First-principles data

| Formula | Space group | Case | Functional | Remark | Result | measured |
|---|---|---|---|---|---|---|
| C20H20AsF6O4S12 | No. 2 | at p = 4 GPa | r2SCAN+D3(BJ) | - | calculated electronic band gap 0.0 eV | - |
| CH3N3O2Se | No. 2 | lattice fixed to that of CH3N3O2S | r2SCAN+D3(BJ) | - | ⟨dNN⟩ 1.266 Å; ⟨dNN⟩ (Se site, 2-fold coordination) 1.611 Å | - |
| C2H6N4Se2 | P21/c | +1.5% biaxial strain in the (001) plane, other dimensions held | r2SCAN+D3(BJ) | - | calculated electronic band gap 1.5 eV | - |
| Sn2Pb2SeTe3 | Cmmm | at 2 GPa | r²SCAN | - | first-shell Sn bond distance (max.) 3.210 Å; ΔV/V -4.023 % | - |
| Cu3Ni | No. 25 | - | AM05 | - | formation enthalpy 0.0 eV per atom | - |
| Sn6AgNi | No. 143 | - | HSE06 | - | calculated electronic band gap 0.0 eV | - |
| Se | No. 20 | -2% uniaxial deformation along [010] | HSE06+D3(BJ) | - | calculated electronic band gap 1.6 eV | unstrained Se (hexagonal selenium, P3121): band gap 1.8 eV (quoted experimental value) |
| ordered CdS0.25Se0.75 | No. 156 | - | HSE03 | - | calculated electronic band gap 1.5 eV | - |
| Pb7Nb10 | No. 162 | -0.8% biaxial strain parallel to (0001) | PET-MAD-S 1.6 (machine-learned potential) | - | V/N 21 Å^3/atom | - |
| CuUKS3 | No. 63 | +1.5% uniaxial deformation along [001] | PBEsol | - | first-shell Cu bond distance (max.) 2.335 Å; mean transverse strain ε_trans -0.319 % | - |
| Cu2Ta | No. 71 | - | r²SCAN | - | V/N 14 Å^3/atom | - |
| Be2BO3H | R-3c | - | PET-OMat-S+D3(BJ) (machine-learned potential) | - | V/N 10 Å^3/atom | - |
| C12H24N2Se2 | No. 2 | - | HSE06+D3 | - | electron band mass 2.96 m_e | - |
| Cd3Mg2S3Se2 | No. 44 | - | HSE06 | - | a-axis length 4.180 Å; b lattice parameter 4.187 Å; cell parameter along the c axis 29.32 Å; density ρ 4.141 g/cc; ⟨dNN⟩ 2.529 Å | - |
| C2H8N4O3 | No. 14 | at p = 0.5 GPa | r2SCAN+D3(BJ) | - | first-shell H bond distance (max.) 1.031 Å; ΔV/V -2.331 % | - |
| Zn3Au5PdMg3 | No. 44 | +1.5% uniaxial deformation along [100] | LDA | - | DOS near EF (about ±0.4 eV) 0.257 states/eV per atom | - |
| Al4CaBaSe4Te4 | No. 21 | - | HSE06 | - | V/N 31 Å^3/atom | - |
| GaCuTeS | No. 9 | - | HSE06 | - | calculated electronic band gap 1.7 eV | - |
| Co3ZrV2 | No. 123 | - | LDA | - | lowest Γ-point phonon frequency excluding acoustic modes (imaginary reported as negative) 95.97 cm-1 | - |
| Ir2Co3Si5 | No. 12 | uniaxial strain ∥ [100]: +1.6%, transverse dimensions constant | PBEsol | - | DOS near EF (about ±0.2 eV) 0.531 states/eV per atom; strain energy 2.491 meV atom⁻¹; uniaxial normal stress (compression negative) 4.165 GPa | - |
| GaAlCu2O4 | No. 166 | - | HSE12s | - | calculated minimum direct band gap 4.255 eV; hole effective mass (harmonic mean over directions) 2.425 m_e; GH 73.12 GPa; VRH-averaged elastic modulus E 193.7 GPa; single-crystal elastic constant C11 296.1 GPa; single-crystal elastic constant C12 91.69 GPa | - |
| SiBr4 | I-43m | at 0.5 GPa | revM06 | - | calculated electronic band gap 7.2 eV | - |
| CuNCO | No. 8 | +2.4% uniaxial deformation along [010] | PBEsol | doubtful | hole effective mass (harmonic mean over directions) 3.014 m_e | - |
| MgPb3S4 | No. 123 | - | MS-B86bl | - | electron band mass 0.17 m_e | - |